Relaxed structures from a DFT study of interstitial Ru in BN (F-43m)

They can include metastable forms and reference structures, such as a clean host or a free molecule. Learned potentials proposed many of the starting structures, and made any amorphous part.

A periodic cell (B64N64Ru, charge -1, net moment 1 μB), relaxed in r2SCAN with forces of up to 0.56 eV/Å left:
129
Lattice="-7.2194 0 7.2194 0 7.2194 7.2194 -7.2194 7.2194 0" pbc="T T T"
B -3.563 3.54 0.082
B -5.467 5.37 0.133
B -3.581 1.852 1.76
B -3.6 5.407 1.818
B -8.987 7.216 1.785
B -5.415 7.216 1.811
N -2.679 2.723 2.7
N -4.509 4.509 2.711
N -6.32 6.309 2.714
N -8.096 8.123 2.697
B -3.435 0.165 3.441
B -5.406 1.856 3.553
B -3.595 3.615 3.605
B -9.026 5.424 3.625
B -5.414 5.411 3.614
B -1.797 5.408 3.621
B -7.217 7.217 3.612
B -3.611 7.215 3.619
B -8.999 9.031 3.61
B -5.421 9.018 3.613
B -7.248 10.792 3.635
N -4.502 2.723 4.495
N -6.318 4.511 4.513
N -2.71 4.506 4.517
N -8.119 6.315 4.518
N -4.514 6.313 4.517
N -6.323 8.114 4.521
N -9.868 8.158 4.496
N -8.162 9.878 4.519
B -5.224 0.25 5.12
B -3.588 1.824 5.403
B -9 3.586 5.425
B -5.41 3.609 5.412
B -7.217 5.411 5.422
B -3.607 5.41 5.421
B -9.021 7.211 5.418
B -5.415 7.218 5.422
B -1.796 7.208 5.42
B -7.25 8.996 5.434
B -3.603 9.016 5.427
B -9.06 10.791 5.437
B -5.5 10.663 5.463
B -7.369 12.528 5.513
B -10.648 5.251 5.656
N -6.31 2.707 6.309
N -8.106 4.505 6.326
N -4.514 4.511 6.318
N -6.319 6.318 6.32
N -2.708 6.312 6.321
N -8.14 8.106 6.329
N -4.51 8.12 6.32
N -11.706 8.159 6.28
N -9.948 9.914 6.328
N -9.874 6.312 6.37
N -6.351 9.851 6.389
N -8.235 11.658 6.389
B -8.989 1.787 7.212
B -5.409 1.799 7.204
B -7.204 3.606 7.224
B -5.412 5.42 7.222
B -10.851 7.202 7.201
B -7.23 7.22 7.226
B -3.596 7.226 7.214
B -9.052 9.007 7.236
B -5.418 9.011 7.243
B -10.843 10.822 7.232
B -7.223 14.403 7.232
B -8.991 5.412 7.258
B -7.264 10.788 7.268
B -9.056 12.612 7.253
N -8.096 2.704 8.121
N -6.314 4.519 8.12
N -11.741 6.309 8.139
N -8.124 6.319 8.129
N -4.505 6.338 8.1
N -13.521 8.111 8.113
N -9.953 8.113 8.129
N -6.332 8.142 8.103
N -2.676 8.128 8.1
N -11.742 9.924 8.126
N -4.499 9.914 8.136
N -9.945 11.727 8.133
N -8.139 13.524 8.147
N -9.888 4.502 8.159
N -8.159 9.904 8.153
N -6.345 11.67 8.191
B -8.99 3.616 9.044
B -5.416 3.627 9.031
B -7.226 5.431 9.017
B -3.589 5.432 9.005
B -9.039 7.218 9.033
B -5.415 7.291 8.964
B -14.414 9.021 9.02
B -10.847 9.024 9.036
B -7.241 9.021 9.036
B -5.417 10.811 9.043
B -9.053 10.824 9.051
B -7.241 12.617 9.052
N -6.376 6.41 9.801
N -4.471 8.249 9.801
N -8.106 4.517 9.938
N -9.929 6.313 9.936
N -11.738 8.115 9.936
N -8.149 8.126 9.932
N -13.528 9.924 9.929
N -9.957 9.935 9.948
N -6.331 9.939 9.918
N -8.141 11.724 9.948
N -11.716 11.774 9.877
N -9.861 13.557 9.876
B -5.267 5.763 10.493
B -7.222 7.222 10.829
B -9.041 9.026 10.84
B -7.229 10.826 10.838
B -10.861 10.865 10.861
N -11.692 13.986 11.256
N -8.131 6.296 11.748
N -9.929 8.116 11.738
N -6.344 8.205 11.67
N -11.749 9.905 11.746
N -8.123 9.921 11.735
N -9.895 11.71 11.763
N -13.791 11.459 11.922
Ru -12.446 12.777 12.355
B -7.215 9.025 12.623
N -8.1 8.106 13.526
N -9.894 9.897 13.547
N -11.655 11.576 13.729
N -13.739 13.338 13.745
